Calculated properties

Task: estimate the PBEsol result for CdCo2SnO6 (R3) (in the unit cell of CdTi2SnO6).
Answer: average distance from each atom to its closest neighbor 1.982 Å and mean Co-site bond distance (CN = 6) 2.003 Å

Q: What does PW91 give for WSnS3Se (P3m1) (remark: doubtful: it includes the strain energy of another functional's geometry)?
A: The formation energy from the elements is -0.4 eV per atom.

Q: What does PBE+D3(BJ) give for WReS3Se (P3m1)?
A: The formation energy from the elements is -0.6 eV per atom.

Task: estimate the PBEsol result for NiTa2O6 (P-1) (biaxially strained by -1% in the (001) plane).
Answer: calculated band gap 0.9 eV

Q: What does MACE-MPA-0 (machine-learned potential) give for TaNbN (Cm) (biaxially strained by +0.8% in the (001) plane)?
A: The V/N is 14 Å³/atom.

Q: What does PBEsol give for YF3 (Pm-3m) (initial space group R32) (remark: without LO-TO splitting)?
A: The highest phonon wavenumber at q = 0 (without LO–TO splitting) is 426 cm⁻¹.
In experiments on YF3 (Pnma), the highest zone-centre phonon is 514 cm⁻¹ (295 K, polarized Raman).

Q: What does LDA give for ordered Ga0.75Al0.25P (P3m1)?
A: The directionally averaged hole effective mass (harmonic mean) is 0.281 mₑ.

Q: What does TPSS give for CoNi2Al6 (P-3m1) (remark: doubtful: it includes the strain energy of another functional's geometry)?
A: The formation energy from the elements is -0.3 eV per atom.

Q: What does PET-OMAD-S (machine-learned potential) give for ScBN2 (P4/mmm)?
A: The lowest zone-center optical phonon frequency (negative if imaginary) is -720.3 cm⁻¹.

Task: estimate the HSE06 result for KLaCrO3 (C2) (biaxially strained by +2.4% in the (001) plane).
Answer: largest on-site spin moment 2.774 Bohr magnetons

Q: What does MACE-MPA-0 (machine-learned potential) give for an ultrathin sheet of HfZrSn2Se8 (uniaxial strain of +1.2% in the sheet plane, transverse to the shortest primitive vector)?
A: The lowest zone-center optical phonon frequency (negative if imaginary) is 34.49 cm⁻¹.

Task: estimate the PBEsol result for Ge3Hf3N8 (C2).
Answer: directionally averaged hole effective mass (harmonic mean) 0.824 mₑ